First-principles data

A two-dimensional structure of ordered GeS0.5Se0.5 (+1% biaxial strain in its plane) was studied in WC (remark: without LO-TO splitting), where its highest optical phonon frequency at Γ equals 311 cm-1.
Within Stillinger-Weber (force field), a two-dimensional structure of WSSe (+1.2% biaxial strain in its plane) (remark: without LO-TO splitting) is found to have a highest optical phonon frequency at Γ of 483 cm-1.
FeRuTe2Se2 (P2/m, #10) (+1.5% biaxial strain in the (100) plane) was studied in PET-OMat-S (machine-learned potential) (remark: without LO-TO splitting), where its highest optical phonon frequency at Γ equals 276 cm-1.
GeSSe (P-3m1, #164) was studied in PBE+D3(BJ) (remark: without LO-TO splitting), where its highest optical phonon frequency at Γ equals 380 cm-1.
CdBaC2O6 (R-3m, #166) was studied in DFT (PBEsol) (remark: without LO-TO splitting), where its highest optical phonon frequency at Γ equals 1414 cm-1.
Within SevenNet-l3i5 (machine-learned potential), ordered Si0.5Ge0.5 (Pmma, #51) (at 1.5 GPa) (remark: without LO-TO splitting) is found to have a highest optical phonon frequency at Γ of 467 cm-1. Experiment gives Si0.5Ge0.5 (diamond-type random alloy, Fd-3m) a highest zone-centre phonon of 490 cm⁻¹ (film, 300 K, Raman scattering).
Sb2GaP3 (P3m1, #156) was studied in SevenNet-l3i5 (machine-learned potential) (remark: without LO-TO splitting), where its highest optical phonon frequency at Γ equals 364 cm-1.
Within MACE-MPA-0+D3(BJ) (machine-learned potential), Mg4HfTiSe8 (P2221) (remark: without LO-TO splitting) is found to have a highest optical phonon frequency at Γ of 288 cm-1.
Within SevenNet-0 (machine-learned potential), MoSTe (F-43m, #216) (remark: without LO-TO splitting) is found to have a highest optical phonon frequency at Γ of 360 cm-1.
Cs2SnI6 (Fm-3m) (+1% uniaxial strain along [111]) was studied in PET-OMat-S (machine-learned potential) (remark: without LO-TO splitting), where its highest optical phonon frequency at Γ equals 149 cm-1.
CdSnTe2 (P4/mmm, #123) was studied in PET-OMAD-S (machine-learned potential) (remark: without LO-TO splitting), where its highest optical phonon frequency at Γ equals 112 cm-1.
Within r2SCAN meta-GGA, Rh2O3 (R-3c) (-0.8% biaxial strain in the (0001) plane) (remark: without LO-TO splitting) is found to have a highest optical phonon frequency at Γ of 635 cm-1.
δ-TiN (+1% uniaxial strain along [001], other dimensions held) was studied in PET-OMat-S (machine-learned potential) (remark: without LO-TO splitting), where its highest optical phonon frequency at Γ equals 484 cm-1.
Within MACE-MPA-0+D3(BJ) (machine-learned potential), SbAsP2 (P1, #1) (+6.75% shear strain between [010] and [100]) (remark: without LO-TO splitting) is found to have a highest optical phonon frequency at Γ of 276 cm-1.
HgB2ZrO6 (R-3, #148) was studied in MACE-MPA-0 (machine-learned potential) (remark: without LO-TO splitting), where its highest optical phonon frequency at Γ equals 1142 cm-1.
Within DFT (PBEsol), NbP (P-6m2, #187) (on the lattice of WP) (remark: without LO-TO splitting) is found to have a highest optical phonon frequency at Γ of 422 cm-1. Experiment gives unstrained NbP (I41md) a highest zone-centre phonon of 391 cm⁻¹ (single crystal, Raman at room temperature).
Na3As (Fm-3m, #225) was studied in MACE-MPA-0 (machine-learned potential) (remark: without LO-TO splitting), where its highest optical phonon frequency at Γ equals 180 cm-1.
BaBrI (F-43m) was studied in rVV10 (remark: without LO-TO splitting), where its highest optical phonon frequency at Γ equals 96 cm-1.
CaRb2H4 (I4/mmm, #139) was studied in DFT (PBEsol) (remark: without LO-TO splitting), where its highest optical phonon frequency at Γ equals 1177 cm-1.
Within PET-OMat-S (machine-learned potential), AlTi (P-6m2, #187) (remark: without LO-TO splitting) is found to have a highest optical phonon frequency at Γ of 353 cm-1.
Within SevenNet-l3i5 (machine-learned potential), InScSi2O7 (C2, #5) (remark: without LO-TO splitting) is found to have a highest optical phonon frequency at Γ of 1102 cm-1.
In2SrAs2 (P6_3/mmc, #194) was studied in DFT-LDA (remark: without LO-TO splitting), where its highest optical phonon frequency at Γ equals 218 cm-1.
Within SevenNet-l3i5 (machine-learned potential), MnCa3O4 (P4/mmm, #123) (remark: not the ground state; without LO-TO splitting) is found to have a highest optical phonon frequency at Γ of 489 cm-1.
cubic perovskite PbSnO3 (Pm-3m) was studied in MACE-MPA-0 (machine-learned potential) (remark: without LO-TO splitting), where its highest optical phonon frequency at Γ equals 624 cm-1.